DFT results

compound & space group & case & measured & functional & result \\
\hline
intermetallic Mo2CrMn & Fm-3m, #225 & - & - & r2SCAN meta-GGA & calculated band gap 0.00 eV \\
C16F8I2 & P21/c & at 6 GPa & C16F8I2 (P21/c) at ambient pressure: volume 15.33 Å³/atom (123 K, diffraction) & r2SCAN+D3(BJ)-ATM & volume 12.1 Å³/atom \\
Sr2FeIr4Ge3 & P-4m2 & on the lattice of Ca2FeIr4Ge3 & - & r2SCAN meta-GGA & net magnetic moment 0.36 μB/atom \\
intermetallic W2Co3Ag3 & Amm2, #38 & at 2.5 GPa & - & GGA-PBEsol & volume 13.9 Å³/atom \\